First-principles data

When RbKLi2Se2 (P4mm) is calculated with PBEsol+D3(BJ)-ATM, the volume is 23 Å³/atom.

We ran rev-vdW-DF2 on TiPt2Se6 (P-3m1, trigonal) (P = 6 GPa) and found that its volume is 20 Å³/atom.

When WAl5 (R-3c, rhombohedral) is calculated with DFT-r2SCAN, the volume is 15 Å³/atom.

When Ti2Ag (I4/mmm, tetragonal) (uniaxial strain ∥ [001]: -1.5%) is calculated with DFT-HSE06, the volume is 17 Å³/atom.

When BaSrHf2O6 (R3, rhombohedral) (P = 5 GPa) is calculated with CHGNet 0.3.0 (machine-learned potential), the volume is 15 Å³/atom.

We ran rev-vdW-DF2 on B1 zinc(II) oxide and found that its volume is 10 Å³/atom. As measured, ZnO (P63mc) has a volume of 11.90 Å³/atom (293 K, diffraction).

When BaVO2 (R-3m, rhombohedral) is calculated with CHGNet 0.3.0 (machine-learned potential) (remark: not the ground state), the volume is 15 Å³/atom.

When Ge3Pb3C2 (Cm) is calculated with HSE03+SOC, the volume is 22 Å³/atom.

When Mg2SiGeO6 (R3, rhombohedral) is calculated with rigid-ion Morse (force field), the volume is 10 Å³/atom.

We ran DFT (LDA) on TiWAu (P-3m1, trigonal) and found that its volume is 16 Å³/atom.

When Al4B2As3Sb3 (P3m1) is calculated with DFT-r2SCAN, the volume is 23 Å³/atom.

When La2ZrN3 (P-3m1) is calculated with mBEEF, the volume is 16 Å³/atom.

When Ta2Si (ditantalum silicide) (I4/mcm, tetragonal) (+2.4% isotropic strain within the (110) plane) is calculated with DFT-PBEsol, the volume is 16 Å³/atom.

We ran r2SCAN+rVV10 on cubic perovskite strontium metasilicate (uniaxial strain ∥ [110]: +1.5%) and found that its volume is 10 Å³/atom. In experiments on unstrained SrSiO3 (C2/c), the volume is 14.87 Å³/atom (293 K, diffraction).

We ran DFT (LDA) on CdGeBr4 (C2/m, monoclinic) and found that its volume is 27 Å³/atom.

When MgCdZn2Se2S2 (C2) (-2.25% biaxial strain in the (001) plane) is calculated with MACE-MPA-0 (machine-learned potential), the volume is 24 Å³/atom.

When SO2 (sulphur dioxide) (Aea2, orthorhombic) is calculated with r2SCAN+D3(BJ) (remark: doubtful: two programs disagree under rVV10), the volume is 17 Å³/atom. Measurements on it find a volume of 18.45 Å³/atom (143 K, diffraction).

When Ti4Ni4In2BiSb (I-4, tetragonal) (-0.5% isotropic strain within the (001) plane) is calculated with r2SCAN+SOC, the volume is 17 Å³/atom.

We ran HISS on Cd2Pb2SnS5 (R3m, rhombohedral) and found that its volume is 23 Å³/atom.

We ran DFT (LDA) on RbZnAs (P63/mmc, hexagonal) and found that its volume is 26 Å³/atom.

We ran LAK on chalcopyrite AGSe (P = 1.5 GPa) and found that its volume is 26 Å³/atom. In experiments on AgGaSe2 (I-42d) at ambient pressure, the volume is 24.26 Å³/atom (diffraction).

When VMn3 (Pm-3m, cubic) is calculated with DFT-r2SCAN, the volume is 11 Å³/atom.

We ran vdW-DF3-opt2 on NaAgZnSnS4 (I-4, tetragonal) and found that its volume is 24 Å³/atom.

When HfSi (hafnium monosilicide) (F-43m, cubic) is calculated with DFT-r2SCAN, the volume is 28 Å³/atom. When HfSi (Pnma) is measured, the volume is 16.97 Å³/atom (diffraction).